Within PBE, SnHfSrBaO6 (space group Pmmm, No. 47) (-0.8% uniaxial strain along [010]) is found to have an average volume per atom of 14.3 Å3/atom.
ScAlN2 (space group C2/m) (-0.8% biaxial strain in the (010) plane) was studied in MACE-MPA-0+D3(BJ) (machine-learned potential), where its strain energy equals 2.020 meV/atom and its mean biaxial stress (tension positive) equals -4.154 GPa.
Within PBEsol, Zn4ThC4 (space group I4/m, No. 87) is found to have a lowest optical phonon frequency at Γ (imaginary shown as negative) of 65.54 1/cm.
ordered AlTe0.5Se0.25S0.25 (space group P3m1, No. 156) (+2% uniaxial strain along [1-100]) was studied in GLLB-SC, where its direction-averaged hole mass mh (harmonic mean) equals 0.395 mₑ.
Within PBEsol, alpha-Zr (space group P63/mmc, No. 194) (-2.4% biaxial strain in the (0001) plane) is found to have a strain perpendicular to the (0001) plane of 2.307 %.
CoAgAl (space group I4mm) (-1.6% uniaxial strain along [001]) was studied in r²SCAN, where its ⟨vF⟩ equals 4.693 10⁵ m/s.
Within EAM (force field), NiPtCo2 (space group C2/m, No. 12) (+3.6% biaxial strain in the (001) plane, other dimensions held) is found to have a strain energy of 37.08 meV/atom and a mean biaxial stress (tension positive) of 13.07 GPa.
Within LDA, CdSnO2 (space group P4mm, No. 99) is found to have an average volume per atom of 16.1 Å3/atom.
NbCrO4 (space group Imm2, No. 44) was studied in PBEsol, where its electron effective mass equals 1.17 mₑ.
Experimentally, Si0.5Ge0.5 (diamond-type random alloy, Fd-3m) has a highest zone-centre phonon of 490 cm⁻¹ (film, 300 K, Raman scattering). ordered Si0.5Ge0.5 (space group Pmma, No. 51) (+1.2% biaxial strain in the (100) plane) was studied in Tersoff (force field) (remark: without LO-TO splitting), where its highest phonon wavenumber at q = 0 (without LO–TO splitting) equals 503 1/cm.
Zn2PI (space group R3m, No. 160) (at 0.5 GPa) was studied in HSE06@PBE, where its calculated band gap equals 1.84 eV.
Experimentally, Cr2HgS4 (Fd-3m) has an ordered moment of 2.7 μB (for Cr, give or take 0.1, at 1.5 K, by neutron diffraction, on a powder). Within PBE, spinel Cr2HgS4 (-3% uniaxial strain along [001]) is found to have an electronic density of states near the Fermi level (within about 0.4 eV) of 0.072 states/eV per atom, a degree of spin polarisation around EF of 36.62 % and a maximum atom-resolved spin moment of 2.865 μB.
VSnS4 (space group P2/m) was studied in LDA (remark: doubtful: it includes the strain energy of another functional's geometry), where its formation energy from the elements equals -0.66 eV atom⁻¹.
Within PBEsol, a sheet of SnTe (remark: doubtful: the k-points may have missed a band edge, or a crossing of bands) is found to have an electron affinity of 3.40 eV.
Within PBE, InCuAu (space group Cmcm, No. 63) (-2% biaxial strain in the (001) plane) is found to have a calculated band gap of 0.00 eV.
Within r²SCAN, Ti2CSe2 (space group I4/mmm, No. 139) is found to have an electronic density of states near the Fermi level (within about 0.2 eV) of 0.382 states/eV per atom.